Calculated properties

cubic WRb in Pm-3m; PBE (remark: doubtful: the cell and its end members may not have kept one structure); ΔH_mix from the Im-3m end members Rb and W 3589 meV/atom
rhombohedral Ga2Ca in R-3m; PBEsol; mass density 4.187 g/cm3; average nearest-neighbor distance 2.779 Å; lattice parameter a 3.730 Å; mean distance between the gallium site and the 3 closest atoms 2.629 Å
tetragonal AgTi2 in I4/mmm; PBE; (ρλ)_ab 16.81 10⁻¹⁶ Ω m²; ρ0λ along c 10.17 10⁻¹⁶ Ω m²
orthorhombic ordered Sc0.75Al0.25N in Imm2; PET-OMAD-S (machine-learned potential) (remark: doubtful: the cell and its end members may not have kept one structure); ΔE_mix vs. P63mc AlN and P63mc ScN 95.97 meV/atom
B3 BeTe; PET-OMAD-S (machine-learned potential); K0 58 GPa; vs experiment: bulk modulus = 66.8 GPa
antifluorite Na2S in Fm-3m; HSE06@PBE; calculated Eg^dir 3.477 eV
cubic HgLi in Pm-3m, on the lattice of LiPb; PBE+D3; calculated E_gap 0.00 eV
tetragonal Ag2CoTi in P4mm, on the lattice of TiCoCu2; PBE; calculated E_gap 0.00 eV
C15 Al2Ca; PBEsol; cell volume per atom 20.9 Å^3/atom; vs experiment: volume = 21.49 Å³/atom (diffraction)
Al2AsSb in P-4m2, -1.2% uniaxial strain along [001]; HSE06; calculated Eg^dir 1.416 eV
Ti2CN in R-3m; PBEsol; resistivity ρ at 300 K 12.0 μΩ cm
tetragonal Sb2GaP2As in I-4m2; PET-OMAD-S (machine-learned potential); cell volume per atom 25.6 Å^3/atom
ZnO in F-43m, -1.2% uniaxial strain along [110]; PBE; hole effective mass mh* harmonically averaged over directions 0.344 m₀; strain energy per atom 0.652 meV/atom; applied uniaxial stress (σ > 0 for tension) -1.341 GPa; vs experiment: unstrained ZnO (P63mc): hole mass = 0.59 m_e (overall value)
diamond cubic Si in Fd-3m; GFN1-xTB (tight binding); calculated E_gap 0.59 eV; vs experiment: band gap = 1.11 eV (diamond structure)
WTiC in Cmmm; r2SCAN+SOC; density of states within about 0.2 eV of the Fermi energy 0.463 states/eV per atom; Drude plasma energy ħω_p averaged over directions 4.266 eV; orientation-averaged ρλ product 12.46 10⁻¹⁶ Ω m²
GaAlN2 in P3m1; PBEsol; hole effective mass mh* harmonically averaged over directions 0.686 m₀; Voigt–Reuss–Hill shear modulus 112.4 GPa; E_VRH 283.1 GPa; elastic stiffness coefficient c11 362.0 GPa; elastic stiffness coefficient c12 132.3 GPa
L10 CdPd; PBEsol; cell volume per atom 16.6 Å^3/atom; vs experiment: volume = 16.64 Å³/atom (diffraction)
cubic Li3Si in Pm-3m; PBEsol; enthalpy of formation -0.09 eV per atom
tetragonal BaO2 in I4/mmm, +2.4% biaxial strain in the (001) plane; PBEsol; calculated Eg^dir 2.007 eV
cubic TaW7 in Pm-3; PET-OMAD-S (machine-learned potential); cell volume per atom 16.2 Å^3/atom
B1 BaSe, +2% biaxial strain in the (001) plane; GW (G0W0@PBE); calculated Eg^dir 3.365 eV; vs experiment: unstrained BaSe (NaCl type, Fm-3m): smallest direct gap = 3.66 eV (single crystal, 2 K, direct gap at X point)
tetragonal Ga3P2Sb in I-4m2, on the lattice of Ga3As2Sb; HSE06; calculated Eg^dir 0.922 eV; vs experiment: Ga3P2Sb (alloy, F-43m): band gap = 1.65 eV (film)
tetragonal ordered In0.5Ga0.5Sb in P4/mmm; PBE+SOC; density of states within about 0.2 eV of the Fermi energy 0.510 states/eV per atom
Ir2N in Fm-3m; r²SCAN; cell volume per atom 12.6 Å^3/atom